First-principles data

Q: What does DFT (PBEsol) give for Al3 As1 In1 Sb3 (space group R3m, #160)?
A: The me* is 0.14 m_0.

Task: estimate the DFT (PBEsol) result for a Mo_{V} center in C1 N2 Nb2 V1 (space group P-6m2, #187) (1 in 4).
Answer: ΔE_sub 0.6 eV

Q: What does PET-OMAD-S+D3(BJ) (machine-learned potential) give for beta-gallium(II) selenide?
A: The formation energy from the elements is -0.5 eV per atom.
Experimentally, GaSe (phase not stated) has a formation enthalpy of -145 kJ/mol, or -0.7514 eV/atom (single crystal, 298.15 K, combustion and synthesis calorimetry).

Q: What does rev-vdW-DF2 give for GeBi2Te4 (space group R-3m)?
A: The V/N is 33 Å3/atom.
Experimentally, it has a volume of 29.61 Å³/atom (diffraction).

Q: What does MACE-MPA-0 (machine-learned potential) give for B1 Co1 Ni1 (space group Ima2, #46)?
A: The bulk modulus is 246 GPa.

Task: estimate the DFT-LDA result for a two-dimensional (2D) nanosheet of Al2 Ge2 S5 (space group P-3m1, #164) (1 layer) (remark: doubtful: the gap is so narrow that the bands may be crossed or inverted).
Answer: calculated minimum direct band gap 1.016 eV

Task: estimate the DFT (PBEsol) result for Al12 Mo1 Ta2 W1 (space group Pmmm, #47).
Answer: formation energy from the elements -0.3 eV per atom

Q: What does DFT (r2SCAN) give for a C11b tungsten disilicide(001) slab (7.8 Å film)?
A: The D(E) averaged from about 0.2 eV below to about 0.2 eV above EF is 0.462 states/eV per atom.

Q: What does DFT (PBEsol) give for the (001) surface of IrO2 (space group P42/mnm) (4.7 Å film)?
A: The work function is 4.8 eV.

Q: What does DFT (PBEsol) give for Al3 In5 P2 Sb6 (space group Pm, #6)?
A: The unit cell dimension a is 8.813 Å, the lattice parameter b is 4.388 Å and the lattice parameter c is 12.36 Å.

Task: estimate the PET-MAD-S 1.6 (machine-learned potential) result for Ge4 Nb1 Ti1 (space group F222, #22) (remark: without LO-TO splitting).
Answer: highest optical phonon frequency at Γ 285 1/cm

Q: What does DFT (PBEsol) give for Ge3 Mg4 N8 Si1 (space group P1, #1)?
A: The me* is 0.28 m_0.

Task: estimate the PBE+D3 result for a P_{Se} center in rock-salt magnesium selenide (1 in 27).
Answer: net spin magnetisation per cell 0.935 μ_B and largest atomic spin magnetic moment 0.354 μ_B

Q: What does optB88-vdW give for a two-dimensional (2D) nanosheet of tungsten disulphide (WS2) (space group P6_3/mmc, #194) (1 layer)?
A: The calculated electronic band gap is 1.9 eV.
As measured, WS2 (2H, P63/mmc) has an optical gap of 1.99 eV (monolayer, film, photoluminescence).

Q: What does DFT-LDA give for Fe1 Mn1 (space group Pm-3m, #221)?
A: The unit cell dimension a is 2.741 Å.

Q: What does PBE+D3(BJ) give for a two-dimensional (2D) nanosheet of Mo1 Se4 W1 (space group Pmmn, #59) (2 layers)?
A: The cleavage energy is 0.6 J/m².